Fe₂InSb(100) slab (P2₁), 10.0 Å film by PET-OMat-S (machine-learned potential) → surface energy per unit area 0.36 J m⁻²
AuCu₂Sn(001) slab (Cmcm), 6.6 Å film by PBE+D3(BJ) (remark: doubtful: it includes the strain energy of another functional's geometry) → surface energy per unit area 1.59 J m⁻²
ordered In₀.₅Ga₀.₅Se (P4/mmm) by PBE → V/N 23.7 A^3/atom
AgCd (Pm-3m) by PW91 → density of states N(E) averaged over approximately E_F ± 0.2 eV 0.249 states/eV per atom, average electron speed at the Fermi level 15.35 10⁵ m/s
Y₂CO(101̄0) slab (R3̄m), 5.0 Å film by PBEsol → surface energy per unit area 2.03 J m⁻²
AlTaO₄(110) slab (I4₁md), 6.9 Å film by PBE → calculated band gap 3.38 eV
wurtzite GaP(112̄0) slab (P6₃mc), 5.8 Å film by HSE06@PBE → electron affinity χ 4.29 eV [measured: GaP (F-43m): electron affinity 3.8 eV]
LaAuO2 (R-3m), (11-20) surface, 7.8 Å film by HSE03 → ionization potential 5.06 eV
SnPbSi₄C₃Ge₃ (Cm) by PBEsol (remark: doubtful: the cell and its end members may not have kept one structure) → alloy formation enthalpy from the Cm parent compounds Sn₂Si₄C₃Ge₃ and Pb₂Si₄C₃Ge₃ 45.11 meV atom⁻¹
alpha-LiBO₂(010) slab, 6.6 Å film by HSE06@PBE → ionization potential 7.72 eV
Ni₃In₂Sb₂(001) slab (C2/m), 5.0 Å film by r²SCAN → work function Φ 4.31 eV
MnP-type PdGe (Pnma) by PBEsol → density 9.396 g/cm3, mean distance to the closest neighbouring atom 2.484 Å, a-axis length 5.716 Å, b-axis lattice constant 3.568 Å, c-axis lattice parameter 6.205 Å, average nearest-neighbor distance around Ge (CN = 8) 2.657 Å [measured: a = 5.8, b = 3.5 Å (powder, X-ray diffraction, on the paper's own axes)]
PdNiSi₂(010) slab (P2₁/m), 6.8 Å film by PBE (remark: doubtful) → density of states N(E) averaged over approximately E_F ± 0.2 eV 0.439 states/eV per atom
NiSi(010) slab (Pmmn), 8.2 Å film by PBE → mean distance to the closest neighbouring atom 2.321 Å, film thickness t from the outermost nuclear positions 6.533 Å, shortest interatomic contact 2.284 Å
rutile CrO2 (P42/mnm), (100) surface, 6.6 Å film by PBEsol → mean distance to the closest neighbouring atom 1.820 Å, film thickness t from the outermost nuclear positions 6.155 Å, shortest interatomic contact 1.780 Å
HfTiO4 (Pc), (010) surface, 15.8 Å film by optB88-vdW (remark: doubtful: it includes the strain energy of another functional's geometry) → surface energy per unit area 0.98 J m⁻²
InGa4N5 (I-4), neutral Ga interstitial, 30-atom cell by r²SCAN → maximum host-atom displacement Δr_max 1.185 Å
rhombohedral Bi2Se3 (R-3m), sheet, 1 layer by PBE+D3 → ionization potential 6.01 eV
RuPdZnPb (P4mm), neutral Pb-on-Ru antisite, 32-atom cell by r²SCAN → density of states N(E) averaged over approximately E_F ± 0.4 eV 0.470 states/eV per atom
Zr₂Sn₆AsTe₁₅ (R3m) by PBE → density of states N(E) averaged over approximately E_F ± 0.4 eV 0.574 states/eV per atom
SnO₂(0001) slab (P3₂21), 6.3 Å film by HSE06@PBE → ionization potential 9.13 eV [measured: SnO2 (P42/mnm): ionisation energy 8.6 eV]
GeSi₂(100) slab (Imm2), 7.8 Å film, hydrogen-capped by HSE06@PBE → ionization potential 4.99 eV
anti-CdI2-type Ti2O (P-3m1), (10-10) surface, 10.3 Å film by LDA → surface energy per unit area 3.09 J m⁻²
NiCuZn₂(110) slab (P4/mmm), 7.7 Å film by PBE → work function Φ 4.49 eV